{"compound": "layered hexagonal aluminum nitride", "space_group": "P6₃/mmc", "system": "ε_biax = +1.5% in the (101̄0) plane", "experiment": "AlN (F-43m): highest zone-centre phonon = 646 cm⁻¹ (film, infrared spectroscopic ellipsometry)", "method": "GGA-PBE", "remark": "without LO-TO splitting", "highest-frequency Γ mode without LO–TO splitting [1/cm]": 674}
{"compound": "hexagonal cadmium sulfide", "experiment": "band gap = 2.4 eV (greenockite)", "method": "DFT-LDA", "calculated electronic band gap [eV]": 0.82}
{"compound": "Nb3 O9 Pb2 Sn1", "space_group": "P3̄m1", "system": "[112̄0] axis strained uniaxially by +2%", "method": "vdW-DF-cx", "density of states within about 0.4 eV of the Fermi energy [states/eV per atom]": 0.344}
{"compound": "Rh2 Ti1 W1", "space_group": "P4/mmm", "method": "PET-OMat-S (machine-learned potential)", "ΔEf [eV atom⁻¹]": -0.41}
{"compound": "Ga3 In2 P1 Sb4", "space_group": "R3m", "system": "ε_biax = -1% in the (101̄0) plane", "method": "WC", "E_strained − E_unstrained [meV/atom]": 1.740, "average in-plane stress (σxx + σyy)/2 (tensile > 0) [GPa]": -0.957}
{"compound": "Cd1 Ge2 Mg1 O6", "space_group": "R3", "method": "GGA-PBE", "mean atomic volume [Å^3/atom]": 10.9}
{"compound": "C2 W1 Zr1", "space_group": "P6̄m2", "system": "[11̄00] axis strained uniaxially by +2.4%", "method": "optB88-vdW", "density of states within about 0.2 eV of the Fermi energy [states/eV per atom]": 0.623, "Fermi velocity averaged over the Fermi surface [10⁵ m/s]": 3.074}
{"compound": "As4 Ca1 Mg1 Zn4", "space_group": "P2/m", "system": "sheared by +0.75% between the [100] and [010] axes", "method": "HSE", "calculated electronic band gap [eV]": 0.76}
{"compound": "Co3 Si5 Zn1", "space_group": "P3m1", "system": "ε_biax = +3.6% in the (0001) plane", "method": "GGA-PBE", "mean atomic volume [Å^3/atom]": 13.7}
{"compound": "ordered GaSe₀.₅S₀.₅", "space_group": "P3̄m1", "system": "ordered P3̄m1 structure with 0% unlike-atom pairs", "method": "MACE-MPA-0+D3(BJ) (machine-learned potential)", "mean atomic volume [Å^3/atom]": 23.5}
{"compound": "antimony (Sb)", "space_group": "P4/mmm", "method": "SCAN", "density of states within about 0.4 eV of the Fermi energy [states/eV per atom]": 0.507}
{"compound": "ReVS2Se2", "space_group": "P3m1", "method": "PBE+D3(BJ)", "density of states within about 0.2 eV of the Fermi energy [states/eV per atom]": 0.786}